crystal & symmetry & case & functional & remark & result & experiment \\
\hline
1T-HfS2 & - & uniaxially strained by +2.4% along [1-100] & MS0 & - & computed band gap 1.33 eV & unstrained HfS2 (1T octahedral layered, P-3m1): band gap = 1.96 eV \\
Pd4AuGaP & P4/mmm & - & DFT-HSE06 & without LO-TO splitting & top zone-centre optical mode 331 cm^-1 & - \\
intermetallic TiV2Ga3 & Cmmm & - & DFT-r2SCAN & - & computed band gap 0.00 eV & - \\
BrI2Sc & P21/m & - & DFT-r2SCAN & - & lowest q = 0 optical phonon frequency ν_opt (minus sign if imaginary) 27.00 cm^-1; average electronic part of the relative permittivity 3.894; directionally averaged long-wavelength refractive index 1.973 & - \\
Mg3BN3 & P63/mmc & - & DFT-HSE06 & - & computed band gap 2.51 eV & - \\
rubidium lithium cadmium fluoride (RbLiCdF6) & P312 & - & DFT-PBEsol & doubtful: a missing or small moment may come from starting with too little spin, or none & electronic density of states near the Fermi level (within about 0.2 eV) 1.106 states/eV per atom & - \\
MgHfPtZn & F-43m & -0.75% biaxial strain in the (001) plane & DFT-HSE06 & - & electronic density of states near the Fermi level (within about 0.2 eV) 0.357 states/eV per atom; Fermi-surface average of vF 5.028 10⁵ m/s; strain energy 0.730 meV atom⁻¹; half-trace of the in-plane stress tensor (compression negative) -0.917 GPa & - \\
sodium zinc gallium oxide (NaZn2GaO4) & I-42m & +2% (110) biaxial strain & HSE12 & - & computed band gap 3.79 eV & - \\
potassium niobium selenide (KNbSe3) & R-3 & - & DFT-PBEsol & doubtful & me* 1.30 m_0 & - \\
potassium gold phosphide (K3Au3P2) & R-3m & - & DFT-r2SCAN & - & hole effective mass mh* harmonically averaged over directions 0.678 m_0 & - \\
ordered In0.125Ga0.875Se0.75S0.25 & P3m1 & - & MACE-MPA-0+D3(BJ) (machine-learned potential) & - & lowest q = 0 optical phonon frequency ν_opt (minus sign if imaginary) 11.23 cm^-1 & - \\
C2NTaZr2 & I4/mmm & - & MACE-MPA-0 (machine-learned potential) & - & heat of formation -0.99 eV per atom & - \\
O2Se & P42/mbc & - & r2SCAN+D3(BJ) & - & lowest q = 0 optical phonon frequency ν_opt (minus sign if imaginary) 47.66 cm^-1 & - \\
ordered Mg0.25Hg0.25Zn0.5Se & P3m1 & - & TASK & - & hole effective mass mh* harmonically averaged over directions 0.426 m_0 & - \\
ClIRb & P-1 & - & DFT (LDA) & doubtful & heat of formation -1.58 eV per atom & - \\
nickel tin oxide (NiSnO2) & P63/mmc & - & DFT-r2SCAN & not the ground state; without LO-TO splitting & top zone-centre optical mode 494 cm^-1 & - \\
barium strontium tungsten oxide (Ba2SrW2O9) & R-3m & - & SOGGA11 & doubtful: it includes the strain energy of another functional's geometry & heat of formation -2.28 eV per atom & - \\
intermetallic InAu2Bi & Pm & - & MACE-MPA-0 (machine-learned potential) & doubtful: it relaxed to a cell whose proportions differ from the given one's by over 8%; without LO-TO splitting & top zone-centre optical mode 105 cm^-1 & - \\
AlNbO4 & C2/c & - & PET-OMat-S (machine-learned potential) & without LO-TO splitting & top zone-centre optical mode 777 cm^-1 & - \\
sodium gold oxide (Na3AuO) & Pm-3m & +3% (001) biaxial strain & BEEF-vdW & - & strain energy 6.444 meV atom⁻¹; half-trace of the in-plane stress tensor (compression negative) 1.759 GPa & - \\
Al2B3N5 & I-4m2 & +2% biaxial strain in the (100) plane, other dimensions held & DFT-PBEsol & - & computed band gap 2.25 eV & - \\
STeTi & P-3m1 & - & DFT-HSE06 & - & computed band gap 0.00 eV & - \\
stannite Cu2MnSe4Sn & I-42m & - & DFT-HSE06 & - & largest local spin magnetic moment μ_spin 4.547 μB & - \\
Hg4S2SnTe3 & Cm & - & DFT-r2SCAN & without LO-TO splitting & top zone-centre optical mode 295 cm^-1 & - \\